DFT results

Sb2SeS2 in P2_1 | HSE06 | calculated band gap 1.62 eV; vs experiment: Sb2SeS2 (alloy, Pnma): band gap = 1.42 eV (film, optical transmission)
Ac2ZnZrO6 in C2/m | HSE06 | calculated band gap 5.54 eV